First-principles data

| Formula | Space group | System | expt. | Theory | Remark | Theoretical lowest direct band-gap energy E_dir [eV] |
|---|---|---|---|---|---|---|
| BN | Fmm2 | +4.5% biaxial (010) strain at constant perpendicular cell length | BN (hexagonal (h-BN), P63/mmc): smallest direct gap = 6.4 eV (film, 300 K, photocurrent spectroscopy) | rev-vdW-DF2 | - | 4.154 |
| Ge₇Si₃ | R3m | -3% axial strain along [112̄0] at fixed cross-section | - | PBE | doubtful: the gap is so narrow that the bands may be crossed or inverted | 0.376 |
| BaFCl | P4/nmm | - | - | AM05 | - | 5.814 |
| CuGaSeTe | I2₁2₁2₁ | (001) plane strained biaxially by +1% | CuGaSeTe (I-42d): band gap = 1.4 eV (film, optical transmittance and reflectance) | HSE06+D3(BJ)-ATM | - | 1.270 |
| TiSiO₄ | P2₁/c | same cell size and shape as GeSiO₄ | - | mBJ | - | 2.774 |
| Al₂SeS | P3m1 | - | - | HSE06@PBE | - | 3.122 |
| HfS2 | - | sheet, +1% uniaxial strain along a shortest lattice vector | - | PBEsol | - | 1.827 |
| RbZn4As3 | P4/mmm | +1.5% biaxial strain in the (001) plane, other dimensions held | unstrained RbZn4As3 (P4/mmm): band gap = 0.58 eV (polycrystal, Arrhenius fit of intrinsic resistivity above 595 K) | PBE0 | - | 1.044 |
| pyrite-type SnO₂ | Pa3̄ | (111) plane strained biaxially by -2% | unstrained SnO2 (rutile, P42/mnm): band gap = 3.8 eV (powder, UV-vis-NIR diffuse reflectance) | PBEsol | - | 0.560 |
| MgCdZnS3 | P3m1 | +1.2% biaxial strain in the (0001) plane | - | PBEsol | - | 1.458 |
| Zn₃SSeTe | P3m1 | (0001) plane strained biaxially by -1.5% | - | GW (G0W0@PBE) | - | 0.781 |
| Ca₃In₂As₄ | Pnnm | - | - | HSEsol | - | 0.798 |
| ZrGeSi₂O₈ | P3m1 | - | - | r2SCAN | - | 4.800 |
| CaTiO₃ | R3m | - | CaTiO3 (orthorhombic perovskite, Pnma): smallest direct gap = 3.5 eV (Gamma-Gamma, approximate) | WC | - | 2.958 |
| WSSe | R3m | (0001) plane strained biaxially by -0.75% | WSSe (alloy, P63/mmc): optical gap = 1.77 eV (1 layer, micro-photoluminescence peak) | WC | - | 1.919 |
| AlBNAs | P6̄m2 | - | - | PBE0 | - | 1.647 |